DFT results

formula  symmetry  system  method  remark  result  observed
In<sub>5</sub>GaAs<sub>5</sub>Sb  P3m1  neutral V<sub>Ga</sub>, 48-atom supercell, referenced to the pure elements  SevenNet-l3i5 (machine-learned potential)  -  formation energy 2.03 eV  -
LiH<sub>2</sub>N  C2  -  r²SCAN+D3(BJ)  -  computed widest gap near the Fermi level 3.940 eV; computed gap between filled and empty levels 3.940 eV  -
alpha-Si3N4  P31c  C substituting for N (site 4 of 4), 1 in 16  PBE+D3(BJ)  -  net spin moment of the cell 1 μB; largest spin moment on one atom 0.231 μB  -
ordered BiSbS<sub>1.5</sub>Te<sub>1.5</sub>  Cm  -  PET-OMat-S+D3(BJ) (machine-learned potential)  without LO-TO splitting  highest zone-center phonon 240 cm-1  -
ordered Si<sub>0.5</sub>Sn<sub>0.5</sub>  R-3m  (0001) face, H-terminated 6.9 Å slab  DFT-LDA  -  computed smallest direct gap 0.698 eV  -
Bi<sub>3</sub>SbTe<sub>6</sub>  Cm  2D slab, 2 ML  HSE06 hybrid DFT  -  ionization potential 5.09 eV  -
Y2ScAlO6  P-6m2  -  WC  -  electron effective mass 0.88 m_e  -
Pb<sub>6</sub>SiO<sub>8</sub>  P6<sub>3</sub>mc  neutral Si<sub>i</sub>, 30-atom supercell, referenced to the pure elements  optB88-vdW  doubtful: it includes the strain energy of another functional's geometry  formation energy -0.27 eV  -
fluorite-type cobalt disilicide  -  -  vdW-DF  -  density of states within about 0.2 eV of the Fermi level 0.354 states/eV per atom; mean Fermi velocity 7.343 10⁵ m/s  -
titanium(II) sulfide  -  (11-20)-oriented film, approx. thickness 8 Å, O instead of the outermost S  r2SCAN meta-GGA  doubtful  density of states within about 0.2 eV of the Fermi level 0.326 states/eV per atom  -
δ-gallium(II) selenide  -  2D slab, number of layers: 1  DFT-LDA  -  hole mass (harmonic mean over directions) 2.917 m_e  -
Sc4InN5  I4/mmm  -  r2SCAN meta-GGA  -  lattice constant a 3.208 Å; lattice constant c 22.79 Å  -
zinc-blende boron antimonide  -  (110) face, 9.3 Å slab  r²SCAN+rVV10  -  ionization potential 4.89 eV  -
zinc-blende HgSe  F-43m  (110) surface, 8.7 Å film  r²SCAN+rVV10  doubtful: it includes the strain energy of another functional's geometry  surface energy 0.27 J/m2  -
ordered Mg<sub>0.5</sub>Cd<sub>0.25</sub>Zn<sub>0.25</sub>O  P1  neutral V<sub>Zn</sub> (site 1 of 2), supercell of 32 atoms  GGA-PBE  -  mean outward shift of the defect site's first shell of neighbours 0.230 Å; largest shift of a host atom 0.332 Å  -
TiGeSi  C2/c  (001) face, 8.7 Å slab  GGA-PBE  -  density of states within about 0.2 eV of the Fermi level 0.771 states/eV per atom  -
barium calcium tungsten oxide  I4/m  neutral V<sub>O</sub> (4-fold site), supercell of 30 atoms  DFT-LDA  -  computed widest gap near the Fermi level 2.677 eV; computed gap between filled and empty levels 0.000 eV  undoped Ba2CaWO6 (I4/m): optical gap 3.6 eV (at room temperature, from the onset of optical absorption)
Co5AgPd  P21/m  -  GGA-PBE  -  density of states within about 0.4 eV of the Fermi level 1.022 states/eV per atom; spin polarisation near the Fermi level -69.06 %; largest spin moment on one atom 1.819 μB; energy of mixing from Co5Pd2 and Co5Ag2 in the R-3m structure 6.015 meV/atom  -
NbSiC<sub>2</sub>  P6<sub>3</sub>mc  (10-10) face, 5.5 Å slab  DFT-LDA  -  surface energy 1.89 J/m2  -
L12 AgAu<sub>3</sub>  -  -  PET-MAD-S 1.6 (machine-learned potential)  -  shear modulus (Hill average) 23.38 GPa; Young's modulus (Hill average) 65.63 GPa; energy of mixing from Au and Ag in the Fm-3m structure -30.42 meV/atom  -
lanthanum orthotantalate  I-4m2  (100) face, 10.0 Å slab  GGA-PBE  -  computed smallest direct gap 2.850 eV  -
frankdicksonite (barium difluoride)  -  (111) face, 7.2 Å slab  GGA-PBE  -  mean distance to the nearest neighbour 2.656 Å; distance between the film's outermost nuclei 5.217 Å; shortest distance between two atoms 2.639 Å  -
Ni2GeSi  P21/m  -  GGA-PBE  doubtful: it includes the strain energy of another functional's geometry  formation energy -0.39 eV/atom  -
NiAs-type iron monotelluride  -  neutral V<sub>Te</sub>, 32-atom supercell, Te-rich conditions  MACE-MPA-0 (machine-learned potential)  -  formation energy 1.99 eV  -